DFT results

Calculations on WSTe (P-3m1) (-1.5% biaxial strain in the (0001) plane) with PBE+D3(BJ) yield a volume per atom of 20.2 Å³ per atom.
With SevenNet-0+D3(BJ) (machine-learned potential), we obtain for AsF$_5$ (I4/m) (+1.6% (001) biaxial strain) a volume per atom of 14.3 Å³ per atom. Measurements on unstrained AsF5 (P63/mmc) find a volume of 15.42 Å³/atom (diffraction).
With PBE, we obtain for TiMoN (I4$_1$md) (+1.6% (001) biaxial strain) a volume per atom of 12.3 Å³ per atom.
Calculations on ordered MoS$_{0.75}$SeTe$_{0.25}$ (Cm) (+1.6% strain applied along the [010] axis) with PET-MAD-S 1.6+D3(BJ) (machine-learned potential) yield a volume per atom of 20.4 Å³ per atom.
Calculations on GeSi$_5$ (P3m1) with GFN1-xTB (tight binding) yield a volume per atom of 22.3 Å³ per atom.
With PET-MAD-S 1.6+D3(BJ) (machine-learned potential), we obtain for SnMgGe$_2$N$_4$ (Cm) (-1.2% (001) biaxial strain) a volume per atom of 13.0 Å³ per atom.
With PET-OMat-S (machine-learned potential), we obtain for HfN (P-6m2) a volume per atom of 12.0 Å³ per atom. Experiment gives HfN (Fm-3m) a volume of 11.53 Å³/atom (diffraction).
Calculations on CuSbF4 (Cmmm) (at 6 GPa) with LDA yield a volume per atom of 13.3 Å³ per atom.
With PBEsol+D3(BJ), we obtain for PbCdSSe (P$\bar{6}$m2) (under 1.5 GPa) a volume per atom of 29.3 Å³ per atom.
Calculations on PdSTe (P3m1) with LDA yield a volume per atom of 19.4 Å³ per atom.
Calculations on InGa3Al4N8 (Cm) (+0.5% uniaxial strain along [001]) with r2SCAN yield a volume per atom of 11.4 Å³ per atom.
Calculations on BaPO3 (I4/mmm) with PET-OMat-S (machine-learned potential) yield a volume per atom of 14.1 Å³ per atom.
With AM05, we obtain for MnBi (P6$_3$/mmc) a volume per atom of 21.7 Å³ per atom. Experiment gives it a volume of 24.50 Å³/atom (diffraction).
With PBE+D3(BJ), we obtain for ordered WS$_{0.5}$Se$_{1.5}$ (P2/m) (-1% (001) biaxial strain) a volume per atom of 19.0 Å³ per atom.
Calculations on KNi$_4$In$_2$ (I4/mcm) with PBE yield a volume per atom of 18.1 Å³ per atom.
With PET-OMat-S (machine-learned potential), we obtain for Nb3CS2 (P-3m1) (at 3 GPa) a volume per atom of 14.5 Å³ per atom.
Calculations on CdZnSeTe (P3m1) (+1% biaxial strain in the (0001) plane) with Stillinger-Weber (force field) yield a volume per atom of 28.2 Å³ per atom.
Calculations on hexagonal GaTe (P6$_3$/mmc) with LDA yield a volume per atom of 28.7 Å³ per atom. As measured, GaTe (C2/m) has a volume of 29.94 Å³/atom (diffraction).
With PBEsol, we obtain for Al$_5$N$_3$As$_2$ (I$\bar{4}$m2) a volume per atom of 14.4 Å³ per atom.
Calculations on Ta5MoN6 (P-31m) with PBE yield a volume per atom of 10.8 Å³ per atom.
Calculations on Pt$_2$CoNi (P2/m) with SevenNet-l3i5 (machine-learned potential) yield a volume per atom of 13.6 Å³ per atom.
Calculations on CdZnO2 (R3m) (-1% biaxial strain in the (0001) plane) with PBEsol yield a volume per atom of 13.5 Å³ per atom.
Calculations on Ti2Ir3Pt3B2 (P4mm) with PBE yield a volume per atom of 14.7 Å³ per atom.
Calculations on AgCuIn (I4mm) (-0.5% uniaxial strain along [001]) with MACE-MPA-0 (machine-learned potential) yield a volume per atom of 17.4 Å³ per atom.
Calculations on rock-salt TlCl with vdW-DF-C09 yield a volume per atom of 31.9 Å³ per atom. As measured, TlCl (Pm-3m) has a volume of 29.68 Å³/atom (diffraction).
Calculations on CuGaO$_2$ (Cmc2$_1$) (under 2.5 GPa) with PET-OMat-S (machine-learned potential) yield a volume per atom of 11.7 Å³ per atom. Measurements on CuGaO2 (R-3m) at ambient pressure find a volume of 11.32 Å³/atom (diffraction).
Calculations on Bi$_3$Cr$_2$MnO$_9$ (Cmc2$_1$) with PBE+U yield a volume per atom of 14.2 Å³ per atom.
With CHGNet 0.3.0 (machine-learned potential), we obtain for PdNi$_3$ (P4/mmm) (-1.2% strain applied along the [110] axis) a volume per atom of 12.0 Å³ per atom.
With PBE, we obtain for Tl$_3$AsSe$_3$ (R3m) a volume per atom of 31.7 Å³ per atom. Measurements on it find a volume of 28.50 Å³/atom (diffraction).
With PBE, we obtain for TiVO$_3$ (R$\bar{3}$) a volume per atom of 10.4 Å³ per atom.
Calculations on MoPt$_5$ (Cm) (+1% (001) biaxial strain) with MEAM (force field) yield a volume per atom of 15.1 Å³ per atom.
Calculations on RbAuSe (Cmcm) with PBEsol (remark: doubtful: it relaxed to a cell whose proportions differ from the given one's by over 8%) yield a volume per atom of 30.9 Å³ per atom. When it is measured, the volume is 31.76 Å³/atom (diffraction).